Calculated properties

At the r2SCAN meta-GGA level, Be1 Cs8 O16 Ti4 Zn3 (space group P1) shows an E_form of -2.44 eV per atom.
At the r2SCAN meta-GGA level, Ag3 As6 Ge5 (space group I4̄3m) shows a volume per atom of 22.0 Å³/atom.
At the r2SCAN meta-GGA level, Na1 O6 Sc1 Ti2 (space group R3) shows an E_form of -3.29 eV per atom.
According to the Bethe-Salpeter equation (on r2SCAN's bands), HfTiO4 (space group P-1) has a lowest singlet exciton binding energy from the Bethe–Salpeter equation of 0.951 eV, an exciton singlet–triplet splitting of 72.2 meV, an oscillator strength of the first bright exciton along its strongest polarization direction of 0.7 per nm³, a total oscillator strength of the lowest bright exciton of 0.24 per nm³, an energy spacing from the lowest singlet exciton (S1) to the first nondark one of 69 meV and a splitting between the lowest singlet and the lowest bright exciton of 143 meV.
According to Boltzmann equation in PET-MAD, on a structure that the potential relaxed and DFT didn't, As2 Hg1 O6 (space group P3̄1m) (temperature: 300, grain: 50) has an average lattice thermal conductivity at room temperature for a grain size of 50 nm (BTE, machine-learning potential) of 6.10 W/m·K.
At the DFT (PBEsol) level, a (110) slab of Li1 O1 Sr1 (space group P4/nmm) shows a surface energy γ of 0.50 J m⁻².
According to harmonic phonons (r2SCAN, with PBEsol+U's Born charges), Cr1 F3 K1 (space group Pnma) has a minimum optical phonon frequency at q = 0 (r2SCAN, imaginary given as negative) of -13 1/cm, a largest vibrational wavenumber at the Brillouin-zone centre (r2SCAN, LO shift omitted) of 517 1/cm, a DFT (r2SCAN) frequency of the lowest-lying period-doubling lattice mode (imaginary taken as negative) of 36 1/cm and a phonon cutoff frequency from r2SCAN of 595 1/cm.
At the r2SCAN+DMFT at 600 K with no U on the anions level, O6 Ti3 Y1 (space group Ia3̄) (double counting: following, bands: r2scan, kelvin: 600, wavelength: 633) (remark: as a metal, which may be false) shows a PM-state gap in the DMFT optical-response calculation of 0.0 eV, a DMFT-calculated reflectivity R at λ = 633 nm of 10 %, an α_DMFT(λ = 633 nm) of 10.8 per μm, a DMFT optical spectral weight below 0.5 eV relative to band theory of 45 %, a solar absorptivity of the planar metal surface from dynamical mean-field theory of 82 % and a light transmittance τv (metal film, thickness 10 nm, DMFT) of 85 %.
At the Boltzmann equation in PET-MAD, on a structure that the potential relaxed and DFT didn't level, BaLaSbTe (space group P4/mmm) (temperature: 300) shows a fractional contribution of the wave-like channel to κph at room temperature from the BTE using a machine-learning potential (MLP) of 2.66 %, a fractional four-phonon scattering rate Γ4/Γ_tot of heat-carrying phonons at room temperature from the Boltzmann transport equation (BTE) using an ML interatomic potential of 23.4 %, a phonon MFP at 50% of cumulative κL at room temperature from the Boltzmann transport equation with an MLIP of 23.2 nm, a MLIP lattice thermal conductivity in the a direction at room temperature from the phonon BTE of 5.29 W/m·K, a phononic thermal conductivity κph parallel to the crystallographic b axis at room temperature from the BTE with a machine learning potential (MLP) of 5.29 W/m·K and a c-axis κ_lat at room temperature from Boltzmann transport with a machine-learned force field of 3.73 W/m·K.
At the r2SCAN meta-GGA level, Cd1 Pr1 Rb1 S3 (space group P6₃mc) shows a volume per atom of 28.5 Å³/atom.
At the DFT (PBEsol) level, B3 Re1 (space group P6̄m2) shows a mass per unit volume of 10.91 g/cm3, an energy relative to competing phases of 19 meV/atom and an electronic density of states at the Fermi level N(EF) of 0.16 per eV per atom.
At the r2SCAN+rVV10 level, Hf1 O6 Te2 (space group P2₁) shows a theoretical direct band gap of 4.30 eV.
At the r2SCAN meta-GGA level, BN (space group Amm2) shows a volume per atom of 24.4 Å³/atom. Experimentally, BN (F-43m) has a volume of 5.91 Å³/atom (diffraction).
According to TASK, Al4 As5 Ga1 (space group R3m) has a theoretical offset of the lowest direct gap above the band gap from the TASK meta-GGA of 0.19 eV.
According to r2SCAN+rVV10, Hf2 K1 S6 Sb1 (space group P3̄1m) has a magnetic moment per atom of 0.00 μB/atom.
At the r2SCAN meta-GGA level, Ba1 Sb2 Zn2 (space group P3̄m1) shows a mass per unit volume of 5.84 g/cm3, an energy relative to competing phases of 42 meV/atom and a crystal binding energy relative to isolated atoms of 2.64 eV per atom.
At the r2SCAN meta-GGA level, Ta3B8 (space group P6/mmm) shows a G of 238 GPa and a modulus of elasticity in tension of 554 GPa.
According to r2SCAN meta-GGA, Ag2 As2 O12 Si1 Th1 Zn2 (space group C2/c) has a G of 31 GPa and a modulus of elasticity in tension of 85 GPa.
According to HSE06+D3, Al1 Au1 Te2 (space group I4̄2d) has an optical dielectric constant of 9.22, a lowest optical phonon frequency ω_opt(Γ) of 21 1/cm and a highest phonon frequency at Γ with the non-analytical term correction of 346 1/cm.
At the r2SCAN+rVV10 level, Lu1 Mg2 N2 (space group P3̄m1) shows a magnetic moment per atom of 0.00 μB/atom.
At the r2SCAN+U level, Cs1 O2 V1 (space group I4̄2d) shows a magnetic moment per atom of 0.00 μB/atom.
At the DFT (PBEsol) level, B2 Be1 Sc1 (space group Cmcm) shows an ω_log of 54.2 meV and a λ⟨ω²⟩ of 947 meV².
At the r2SCAN+rVV10 level, Cs1 Ga2 O4 Rb1 (space group Pbca) shows a magnetic moment per atom of 0.00 μB/atom.
According to r2SCAN+rVV10, Ga1 Hg2 I1 Te3 (space group P2₁) (temperature: 300) has a c-axis phonon thermal conductivity κph at room temperature (Boltzmann transport equation, r²SCAN meta-GGA) of 0.60 W/m·K.